hexagonal La3Pt2In3 in #189; WC; density of states within about 0.4 eV of the Fermi level 0.641 states/eV per atom
monoclinic Ag2Te2Se in #12, (100) surface plane, slab thickness = 3.5 Å; vdW-DF2; density of states within about 0.2 eV of the Fermi level 0.692 states/eV per atom
cubic SnPo in #216; rVV10 (remark: doubtful: it includes the strain energy of another functional's geometry); energy of formation 0.09 eV per atom
Ca2AgZn5 in P21/m, neutral Ag interstitial, 32-atom cell; PBEsol; density of states within about 0.4 eV of the Fermi level 0.464 states/eV per atom
monoclinic ordered Cd0.75Hg0.25Se0.5Te0.5 in #8, S_Te (next to 2 Cd and 2 Hg), 1 out of 8; PBEsol; substitution energy -0.27 eV
tetragonal Fe3RhCo2 in #123, (110) surface plane, slab thickness = 6.0 Å; HSE06; calculated band gap 0.00 eV
Nb3W3Mo2 in Immm; r2SCAN; volume 16.5 Å³ per atom
C15b YbCu4In, neutral In_Yb, 24 atoms per supercell; r2SCAN (remark: doubtful: the average over energy may be far from the value at the Fermi level itself, and can even change the other way); density of states within about 0.4 eV of the Fermi level 1.654 states/eV per atom
tetragonal ordered PbSe0.75Te0.25 in #139, neutral Vac_Se (site 2 of 2), 32-atom cell, chemical potentials of the pure elements; mBEEF (remark: doubtful: it includes the strain energy of another functional's geometry); defect formation energy 2.39 eV
NaAlSe2 in I4/mcm, (100) surface, 15.1 Å film; HISS; calculated smallest direct gap 3.752 eV
hexagonal TiMoB4 in #191; PBEsol; density of states within about 0.4 eV of the Fermi level 0.345 states/eV per atom
monoclinic Y2Cr2CSi2 in #12; optPBE-vdW (remark: doubtful: it includes the strain energy of another functional's geometry); energy of formation -0.59 eV per atom
trigonal In4N2PAs in #156, Te_P, 1 out of 4; r2SCAN; lattice constant a 3.911 Å; lattice constant c 12.95 Å; mean distance from the doped site to its 4 nearest neighbours 2.811 Å; change in volume per atom 2.865 %
monoclinic Ag2In2GeSe6 in #9; BEEF-vdW; calculated widest gap near the Fermi level 0.564 eV; calculated gap between filled and empty levels 0.564 eV [lab value: optical gap 1.59 eV (single crystal, 200 K)]
tetragonal Ti5WZn2 in #139, (100) surface plane, slab thickness = 11.3 Å; BEEF-vdW (remark: doubtful: it includes the strain energy of another functional's geometry); surface energy 1.96 J/m²
tetragonal Ag5Al in #123, neutral Ag_Al, 24-atom cell, Ag-rich growth conditions; r2SCAN; defect formation energy 0.04 eV
orthorhombic Cs2CaCl2IBr in #63; PET-OMAD-S (machine-learned potential); bulk modulus 16 GPa
chalcopyrite CdSnP2 in I-42d, Se substituting for Sn, 1 in 8; HSE06; calculated widest gap near the Fermi level 0.717 eV; calculated gap between filled and empty levels 0.717 eV [lab value: undoped CdSnP2 (chalcopyrite, I-42d): band gap 1.17 eV (direct, lowest interband transition A)]
monoclinic Cu2ZrS3 in #11, 2D form, thickness of 3 layers; rVV10; cleavage energy 0.41 J/m²
SrIrGe3 in I4mm, (100) surface, 11.1 Å film; PBEsol; surface energy 1.01 J/m²
LiNbO3-type ZnGeO3 in R3c, Pt substituting for Ge, 1 in 8; LDA; calculated widest gap near the Fermi level 1.480 eV; calculated gap between filled and empty levels 1.480 eV
trigonal LiMnIrO6 in #149, (11-20) surface plane, slab thickness = 5.0 Å; r2SCAN; ionization potential 6.97 eV
monoclinic Sb2AsS2 in #12, 2D form, thickness of 3 layers; rVV10; calculated band gap 0.49 eV
monoclinic WV3Se8 in #8; v2-sregTM; density of states within about 0.4 eV of the Fermi level 0.414 states/eV per atom; spin polarisation near the Fermi level 3.32 %; largest spin moment on one atom 0.911 μB
tetragonal Y2RuIr3Si4 in #115, Sn_Si (site 2 of 3), 1 out of 16; LDA; density of states within about 0.4 eV of the Fermi level 0.501 states/eV per atom
rhombohedral Ga2Al3BN6 in #146, neutral Vac_Al, 48 atoms per supercell; r²SCAN+D4; net spin moment of the cell 3 μB; largest spin moment on one atom 0.524 μB
V2CrCo in P4/mmm, Cu substituting for Co, 1 in 8; SevenNet-l3i5 (machine-learned potential) (remark: doubtful: it relaxed to a cell whose proportions differ from the given one's by over 8%); substitution energy 0.32 eV
rhombohedral La2Ir3Ga in #166, neutral Vac_Ir, 24-atom cell, chemical potentials of the pure elements; PET-OMAD-S (machine-learned potential); defect formation energy 1.54 eV
tetragonal Ni4S in #114, (001) surface plane, slab thickness = 10.0 Å; r2SCAN; surface energy 1.98 J/m²
tetragonal TiTaNb2N4 in #99, (110) surface plane, slab thickness = 8.6 Å; r2SCAN; mean distance to the nearest neighbour 2.120 Å; distance between the film's outermost nuclei 7.128 Å; shortest distance between two atoms 1.991 Å
hexagonal LaTiGe3 in #194; PBEsol; lattice constant a 6.258 Å; lattice constant c 5.835 Å [lab value: a = 6.3, c = 5.915 Å (powder X-ray diffraction)]
CaPd4In2, (100)-cut slab, thickness ≈ 12 Å, indices referred to the ordered cell, Sr substituted for the outermost Ca; HSE06; work function 3.27 eV